DFT results

Q: What does r²SCAN give for Y substituting for Pt in PtCu3 (Pm-3m) (1 in 8)?
A: The lattice constant a is 3.718 Å, the mean distance from the doped site to its 12 nearest neighbours is 2.716 Å and the change in volume per atom is 2.882 %.

Task: estimate the r²SCAN result for Ca6Sn2NF (I4/mmm).
Answer: lattice constant a 6.916 Å and lattice constant c 9.780 Å

Q: What does GGA-PBEsol give for Ni at the Fe position (Ni_{Fe}) in C15 YbFe2 (Fd-3m) (1 out of 16)?
A: The lattice constant a is 6.982 Å, the mean distance from the doped site to its 6 nearest neighbours is 2.530 Å and the change in volume per atom is 0.146 %.

Task: estimate the r²SCAN result for the silver rhodium fluoride AgRhF5 (C2/c).
Answer: lattice constant a 7.642 Å, lattice constant b 7.729 Å and lattice constant c 7.382 Å

Q: What does r²SCAN give for h-ScRuSi?
A: The lattice constant a is 6.893 Å and the lattice constant c is 3.358 Å.
When it is measured, a = 6.878, c = 3.375 Å (hexagonal Fe2P-type (ZrNiAl-type), 300 K, powder XRD).

Task: estimate the r²SCAN result for I at the S position (I_{S}) (site 1 of 3) in Pb5CdS3Se3 (Pmm2) (1 out of 6).
Answer: lattice constant a 4.259 Å, lattice constant b 6.139 Å, lattice constant c 13.00 Å, mean distance from the doped site to its 6 nearest neighbours 3.318 Å and change in volume per atom 5.090 %

Q: What does r²SCAN give for the hafnium titanium vanadium nitride HfTi3VN5 (Cm)?
A: The lattice constant a is 10.01 Å, the lattice constant b is 3.035 Å and the lattice constant c is 7.433 Å.

Q: What does r²SCAN give for S at the O position (S_{O}) (next to 2 Ru) in barium zirconium ruthenium oxide Ba3ZrRu2O9 (P6_3/mmc) (1 out of 18)?
A: The lattice constant a is 5.850 Å, the lattice constant c is 14.44 Å, the mean distance from the doped site to its 2 nearest neighbours is 2.281 Å and the change in volume per atom is 2.894 %.

Task: estimate the r²SCAN result for Hf substituting for Ti in TiNiGe (P4/nmm) (1 in 8).
Answer: lattice constant a 3.685 Å, lattice constant c 6.241 Å, mean distance from the doped site to its 9 nearest neighbours 2.720 Å and change in volume per atom 1.418 %

Task: estimate the r²SCAN result for the zirconium niobium nickel germanide ZrNbNi2Ge4 (P4mm).
Answer: lattice constant a 3.709 Å and lattice constant c 9.005 Å

Q: What does r²SCAN give for the cadmium tin tungsten oxide Cd3Sn3WO12 (R3)?
A: The lattice constant a is 9.480 Å and the lattice constant c is 8.972 Å.

Task: estimate the r²SCAN+D3(BJ) result for ordered Hf0.75Ti0.25SeTe (P3m1).
Answer: lattice constant a 3.806 Å and lattice constant c 25.88 Å

Task: estimate the r²SCAN result for Ni substituting for Rh (site 1 of 2) in RhSi3As2 (P1) (1 in 6).
Answer: lattice constant a 5.200 Å, lattice constant b 5.674 Å, lattice constant c 7.796 Å, mean distance from the doped site to its 6 nearest neighbours 2.394 Å and change in volume per atom -0.498 %

Task: estimate the r²SCAN result for P at the Se position (P_{Se}) in Ba3In2O5Se (P4/mmm) (1 out of 4).
Answer: lattice constant a 4.223 Å, lattice constant c 11.73 Å, mean distance from the doped site to its 22 nearest neighbours 3.877 Å and change in volume per atom 0.192 %

Q: What does HSE06 give for F substituting for N in pyrite-type GeN2 (Pa-3) (6.25% F)?
A: The lattice constant a is 4.687 Å, the mean distance from the doped site to its nearest neighbour is 2.016 Å and the change in volume per atom is 1.919 %.

Q: What does r²SCAN give for intermetallic CoAu2Cu3Sn6 (P3m1)?
A: The lattice constant a is 4.138 Å and the lattice constant c is 15.77 Å.

Q: What does r²SCAN give for Al at the Ga position (Al_{Ga}) in gallium germanide Ga6Ge5 (R-3c) (1 out of 36)?
A: The lattice constant a is 11.50 Å, the lattice constant c is 11.58 Å, the mean distance from the doped site to its 5 nearest neighbours is 2.606 Å and the change in volume per atom is -0.019 %.

Task: estimate the r²SCAN result for Si substituting for Ga in Mg2Ga2Al3 (C2/m) (1 in 8).
Answer: lattice constant a 9.506 Å, lattice constant b 4.038 Å, lattice constant c 6.620 Å, mean distance from the doped site to its 9 nearest neighbours 2.745 Å and change in volume per atom -0.532 %

Task: estimate the r²SCAN+D3(BJ) result for the copper zinc tin oxide Cu2ZnSnO4 (Pmm2).
Answer: lattice constant a 5.426 Å, lattice constant b 10.90 Å and lattice constant c 4.076 Å

Task: estimate the r²SCAN result for Pb at the In position (Pb_{In}) (next to 3 Cu, 6 In and 2 Ni) in intermetallic NiCuIn3 (P3m1) (1 out of 18).
Answer: lattice constant a 4.486 Å, lattice constant c 5.301 Å, mean distance from the doped site to its 11 nearest neighbours 3.027 Å and change in volume per atom 1.265 %

Task: estimate the r²SCAN result for the niobium cobalt gallium antimonide Nb2Co2GaSb (I-42d).
Answer: lattice constant a 5.817 Å and lattice constant c 11.60 Å

Q: What does HSE06 give for F at the O position (F_{O}) (site 2 of 6) in lanthanum titanium niobium oxide LaTiNbO6 (C2) (1 out of 24)?
A: The lattice constant a is 11.26 Å, the lattice constant b is 8.865 Å, the lattice constant c is 5.260 Å, the mean distance from the doped site to its 2 nearest neighbours is 2.217 Å and the change in volume per atom is 0.984 %.

Q: What does r²SCAN give for the lanthanum rhodium platinum phosphide La2Rh3PtP4 (C222)?
A: The lattice constant a is 5.981 Å, the lattice constant b is 5.991 Å and the lattice constant c is 9.589 Å.

Task: estimate the r²SCAN result for Hf at the Nb position (Hf_{Nb}) (site 1 of 3) in intermetallic TiNb7 (I4/mmm) (1 out of 28).
Answer: lattice constant a 4.679 Å, lattice constant c 13.18 Å, mean distance from the doped site to its 8 nearest neighbours 2.930 Å and change in volume per atom 0.698 %

Q: What does r²SCAN give for In2GaAs3 (P21)?
A: The lattice constant a is 5.975 Å, the lattice constant b is 5.956 Å and the lattice constant c is 9.388 Å.

Q: What does r²SCAN give for Ga substituting for Ni in hcp Ni (P63/mmc) (1 in 36)?
A: The lattice constant a is 2.451 Å, the lattice constant c is 4.069 Å, the mean distance from the doped site to its 12 nearest neighbours is 2.478 Å and the change in volume per atom is 0.524 %.

Task: estimate the r²SCAN result for Fe at the Sn position (Fe_{Sn}) (next to 3 S, 2 Se and 1 Te) in ordered SnS0.75Se0.5Te0.75 (Cm) (1 out of 8).
Answer: lattice constant a 12.94 Å, lattice constant b 8.210 Å, lattice constant c 7.406 Å, mean distance from the doped site to its 6 nearest neighbours 2.425 Å and change in volume per atom -2.629 %

Q: What does r²SCAN give for Cu substituting for Zn in CaMgYZn (F-43m) (1 in 8)?
A: The lattice constant a is 7.445 Å, the mean distance from the doped site to its 8 nearest neighbours is 3.187 Å and the change in volume per atom is -0.464 %.

Q: What does r²SCAN give for Sb substituting for Zr in Pb2ZrTiO6 (Cm) (1 in 4)?
A: The lattice constant a is 5.957 Å, the lattice constant b is 5.795 Å, the lattice constant c is 7.986 Å, the mean distance from the doped site to its 6 nearest neighbours is 2.087 Å and the change in volume per atom is -0.209 %.

Task: estimate the r²SCAN result for Al at the Ti position (Al_{Ti}) in delta′-Ti2N (I4_1/amd) (Al doping level: 25%).
Answer: lattice constant a 4.101 Å, lattice constant c 8.656 Å, mean distance from the doped site to its 3 nearest neighbours 2.051 Å and change in volume per atom -3.547 %

Task: estimate the r²SCAN result for Sn at the Ga position (Sn_{Ga}) (site 3 of 3) in intermetallic LaGa3 (C2/m) (1 out of 24).
Answer: lattice constant a 11.57 Å, lattice constant b 4.306 Å, lattice constant c 7.327 Å, mean distance from the doped site to its 5 nearest neighbours 2.782 Å and change in volume per atom 1.589 %

Task: estimate the r²SCAN result for BaRhSbO6 (P312).
Answer: lattice constant a 5.270 Å and lattice constant c 5.771 Å